Calculated properties

| compound | symmetry | case | measured | method | remark | result |
|---|---|---|---|---|---|---|
| ZnIn₂S₄ | - | In-site Hg (HgIn) (4-fold site) in a sheet, 1/8 substitution | - | HSE06 | - | computed gap between the highest occupied and lowest unoccupied levels 0.000 eV |
| Sc2InAlN4 | R3m | C substituting for N (next to 3 Al and 3 In), 1 in 16 | - | PBEsol | doubtful: the cell isn't fully relaxed | total spin magnetic moment of the cell 0.651 μB; largest atomic spin magnetic moment 0.216 μB |
| RbAuS2 | P4/mbm | - | - | PBEsol | - | compression modulus 26 GPa |
| hexagonal ZrSe₂ | No. 186 | 2D sheet, 1-layer-thick film | ZrSe2 (P-3m1): ionisation energy = 6.12 eV (single crystal, (001) face, photoemission) | rev-vdW-DF2 | - | valence band maximum below the vacuum level 5.75 eV |
| tetragonal BaTiO₃ | No. 99 | Ti-site Sc (ScTi), 1/8 substitution | - | r2SCAN | - | substitution energy 1.41 eV |
| tetragonal ordered W₁.₅Mo₀.₅Cr(110) slab | No. 123 | 8.6 Å thick layer | - | HSE12+SOC | - | electron work function 4.98 eV |
| hexagonal ScPd₂Sn | No. 194 | - | ScPd2Sn (Fm-3m): band gap = 0 eV (a metal, no gap) | PBEsol | - | computed bandgap 0.00 eV |
| Zr4InC2S | P-6m2 | (11-20) surface, 5.0 Å film | - | WC | - | electron work function 3.15 eV |
| Al2O3 | Pm | neutral O vacancy (site 3 of 9), 30-atom cell, Al-rich | - | HSE06 | - | energy of formation 1.50 eV |
| ZnCdMnNbO6 | P1 | - | - | r2SCANh | - | V/N 11.2 Å³ per atom |
| trigonal Hf₆InGaN | No. 156 | - | - | PBEsol | - | compression modulus 130 GPa |
| monoclinic ordered W₀.₇₅Mo₀.₂₅S₁.₇₅Se₀.₂₅ | No. 6 | S-site Cl (ClS) (site 6 of 7), 1/28 substitution | - | r2SCAN+rVV10 | - | cell length a 5.512 Å; b lattice parameter 3.184 Å; unit-cell edge length c 12.55 Å; mean dopant-site bond length (CN = 3) 2.493 Å; volume change per atom -0.446 % |
| cubic HfPdAgIn | No. 216 | In-site Cd (CdIn), 1/8 substitution | - | r2SCAN | doubtful | substitution energy 0.38 eV |
| ilmenite ZnSnO₃ | - | - | - | PBEsol | - | E_form -1.61 eV/atom |
| Rb₂NaRhBr₆ | - | thin (101̄0)-oriented layer, film thickness ~13 Å, plane indexed on the ordered lattice, Tl replacing the outermost Rb atoms | - | LDA | - | electron affinity (EA) 4.63 eV |
| monoclinic In₂Ga₆As₆BiP | No. 6 | - | - | r2SCAN | - | mean interatomic distance between phosphorus and its 4 nearest neighbouring atoms 2.492 Å; mean interatomic distance between bismuth and its 4 nearest neighbouring atoms 2.734 Å |
| tetragonal V₅CoPt₄ | No. 123 | - | - | PBEsol | - | min. optical phonon freq. at Γ (imag. as negative) 52.26 cm^-1 |
| wadsleyite (Mg2SiO4) | Imma | Mn substituting for Mg (site 1 of 3), 1 in 8 | - | PBEsol+U | - | total spin magnetic moment of the cell 5 μB; largest atomic spin magnetic moment 4.596 μB |
| tetragonal Pd₉Ag₂Sn | No. 123 | - | - | r2SCAN-L | - | DOS within ~0.4 eV of E_F 0.837 states/eV per atom |
| AmI2 | P21/c | - | - | MVS | - | largest atomic spin magnetic moment 6.848 μB |
| Fe2Pt3 | Fdd2 | neutral Pt vacancy (site 1 of 2), 30-atom cell, Pt-rich | - | MACE-MPA-0 (machine-learned potential) | - | energy of formation 1.43 eV |
| monoclinic Y₆AuSe₅ | No. 12 | - | - | r2SCAN | - | DOS within ~0.4 eV of E_F 0.363 states/eV per atom |
| monoclinic ordered Ga₀.₇Al₀.₃(110) slab | No. 12 | 3.8 Å thick layer | - | r2SCAN | - | computed bandgap 0.00 eV |
| monoclinic ordered CuTe₀.₅Se₁.₅(010) slab | No. 9 | 11.4 Å thick layer | - | WC | doubtful: it includes the strain energy of another functional's geometry | surface energy per unit area 0.31 J/m² |